First-principles data

| Compound | Space group | Method | Result | lab value |
|---|---|---|---|---|
| cobalt disulfide (CoS₂) | Pa3̄ | LDA | elastic modulus C33 352 GPa; elastic modulus C44 85.0 GPa; elastic modulus C66 85.0 GPa | - |
| roaldite (tetrairon nitride) | - | PBE | volume 11 A^3/atom | Fe4N (P-43m): volume 10.89 Å³/atom (diffraction) |